Simulation summary

| Crystal | Space group | measured | Theory | Result |
|---|---|---|---|---|
| Ac1 Ce1 N4 V1 | Cmcm, #63 | - | r²SCAN | permittivity at 633 nm (ε1) 9.7; permittivity at 633 nm (ε2) 12 |
| C17H13BrClNO | P-1, #2 | - | r2SCAN+rVV10 | electrons per atom (filled shells, N 2p) 4.0; band centre from the valence band top (filled shells, N 2p) -5.35 eV; electrons per atom (filled shells, Br 4p) 5.0; band centre from the valence band top (filled shells, Br 4p) -3.01 eV; electrons per atom (filled shells, Cl 3p) 5.0; band centre from the valence band top (filled shells, Cl 3p) -4.07 eV |
| Au3 Mg5 | I4/mcm, #140 | - | r²SCAN | width of hyperbolic range 0.00 eV; mean interband ε2 from 800 to 2500 nm 67 |
| Ag2 Ba3 Pd4 | C2/m, #12 | - | r²SCAN | states at the Fermi level 0.44 per eV per atom |
| Ce1 Cr1 O1 P1 | P4/nmm, #129 | - | r²SCAN | mean Bader basin volume (Ce) 17.5 Å³; mean Bader basin volume (Cr) 12.2 Å³; mean Bader basin volume (P) 23.6 Å³; mean Bader basin volume (O) 11.9 Å³ |
| Sc4Se5S | C2/m | - | r²SCAN | permittivity at 633 nm (ε1) 15; permittivity at 633 nm (ε2) 1.1 |
| C5H15NO7P2 | P-1, #2 | - | r2SCAN+rVV10 | energy above hull 106 meV/atom; cohesive energy 4.33 eV/atom; density 1.72 g/cm³ |
| Ge1 Sb2 Ti5 | I4/mcm, #140 | - | r²SCAN | electrons per atom (filled shells, Ti 3d) 3.1; band centre from the Fermi level (filled shells, Ti 3d) -1.56 eV; electrons per atom (filled shells, Ge 4s) 1.3; band centre from the Fermi level (filled shells, Ge 4s) -9.50 eV; electrons per atom (filled shells, Ge 4p) 3.2; band centre from the Fermi level (filled shells, Ge 4p) -3.66 eV |
| Ca1 Cd1 P2 Rb2 | Ibam, #72 | - | r2SCAN+rVV10 | distance to the next valence band 0.18 eV |
| Cs2CaPaSe4 | P2/m | - | r2SCAN+rVV10 | electron density of states mass 1.2 m_e; effective density of conduction states at 300 K 3.2e+19 per cm³; distance to the next conduction band of its spin 0.19 eV; hole density of states mass 24 m_e; effective density of valence states at 300 K 3e+21 per cm³; distance to the next valence band of its spin 1.47 eV |
| C12H16N2O6S2 | P21/c, #14 | - | r2SCAN+rVV10 | electrons per atom (filled shells, N 2p) 3.9; band centre from the valence band top (filled shells, N 2p) -7.51 eV; electrons per atom (filled shells, S 3p) 1.5; band centre from the valence band top (filled shells, S 3p) -6.85 eV |
| AsP3 | Cm | - | r2SCAN+rVV10 | electron mass (at 2° from c) 0.099 m_e; electron mass (at 2° from the normal to the bc plane) 0.18 m_e; electron mass (along b) 1.7 m_e |
| C10H7NO2 | P-1, #2 | - | r2SCAN+rVV10 shifted to the HSE06 gap | calculated onset above band gap 0.20 eV; onset of direct absorption at 10 per μm 2.61 eV; direct absorption at 589 nm 0.00 per μm; efficiency of an ideal solar cell 0.5 μm thick by direct absorption 9.7 % |
| Al3 Mg6 Sr2 | P-62m, #189 | - | r²SCAN | states at the Fermi level 0.57 per eV per atom |
| Ga6 Ge1 Mg2 | Immm, #71 | - | r²SCAN | quadrupole coupling size (Ge) 29.3 MHz; highest NQR line (Ge) 4.66 MHz |
| La4Si3 | I-43d | - | r²SCAN | interband ε2 (0.5 eV) 23; interband ε2 (0.75 eV) 39; interband ε2 (1 eV) 29; interband ε2 (1.25 eV) 23; interband ε2 (1.5 eV) 19; interband ε2 (2 eV) 15 |
| alpha-CrF4 | P42/mnm, #136 | CrF4 (C2/c): volume = 12.42 Å³/atom (diffraction) | r2SCAN+U+rVV10 | volume 11.9 Å³ per atom |
| Fe1 Ge1 Li1 Nb1 | F-43m, #216 | - | r²SCAN | r2SCAN gap without the coupling 0.86 eV |
| Ba1 Ca4 Si3 | P4/mmm, #123 | - | r²SCAN | mean Bader basin volume (Ba) 32.1 Å³; mean Bader basin volume (Ca) 16.7 Å³; mean Bader basin volume (Si) 47.5 Å³ |
| UPd5Al2 | I4/mmm | - | r²SCAN | bulk modulus 149 GPa |
| Li6 Mn1 S4 | P42/nmc, #137 | - | r2SCAN shifted to the HSE06 gap | onset of direct absorption at 1 per μm 4.24 eV; calculated onset above band gap 0.38 eV; onset of direct absorption at 10 per μm 5.33 eV; direct absorption at 589 nm 0.00 per μm; efficiency of an ideal solar cell 0.5 μm thick by direct absorption 0.0 % |
| Cd2CP2O6Cl2·5H2O | P-1 | - | r2SCAN+rVV10 | hole density of states mass 10 m_e; effective density of valence states at 300 K 8.1e+20 per cm³; distance to the next valence band 0.00 eV |
| Cr1 Fr1 Mo2 O8 | P-3m1, #164 | - | HSE06 | calculated least direct gap 4.35 eV; calculated band gap with spin-orbit coupling 4.18 eV |
| H2 Mn3 O16 P4 Sr2 | P21/c, #14 | - | HSE06 | calculated band gap 5.24 eV |
| Nb5 O17 Sr5 | Pnnm, #58 | - | r²SCAN | elastic constant (C11) 224 GPa; elastic constant (C12) 50.4 GPa; elastic constant (C13) 117 GPa; elastic constant (C22) 141 GPa; elastic constant (C23) 68.1 GPa; elastic constant (C33) 318 GPa |
| C22H32CdN12O10 | P-1, #2 | - | r²SCAN | r2SCAN gap without the coupling 3.02 eV |
| Cl6 Cu1 Pb2 | P21/c, #14 | - | r2SCAN+rVV10 | effective density of valence states at 300 K 4.2e+20 per cm³; distance to the next valence band of its spin 0.00 eV; distance to the valence top of the other spin 0.15 eV |
| Li2 Rb1 S4 Sb1 | I-42m, #121 | - | HSE06 | calculated band gap 3.29 eV |
| Na2 O6 Os1 Y1 | P21/c, #14 | - | r²SCAN | calculated band gap with spin-orbit coupling 0.00 eV |
| Tl2Mn(H2P2O7)2·2H2O | P-1, #2 | - | r2SCAN+U | electron density of states mass 1.5 m_e; effective density of conduction states at 300 K 4.6e+19 per cm³; distance to the next conduction band of its spin 0.01 eV; distance to the conduction bottom of the other spin 0.01 eV; hole density of states mass 11 m_e; effective density of valence states at 300 K 9.6e+20 per cm³ |
| ordered Mg0.5Cd0.5S | P1, #1 | - | r²SCAN | elastic constant (C44) 24.6 GPa; elastic constant (C55) 10.4 GPa; elastic constant (C66) 19.0 GPa; elastic constant (C14) 0.1 GPa; elastic constant (C15) -0.4 GPa; elastic constant (C16) -0.1 GPa |
| Al3 Cu1 Nb12 | Pmmm, #47 | - | r²SCAN | reflectance (450 nm) 57 %; reflectance (550 nm) 60 %; reflectance (633 nm) 63 %; reflectance (650 nm) 63 % |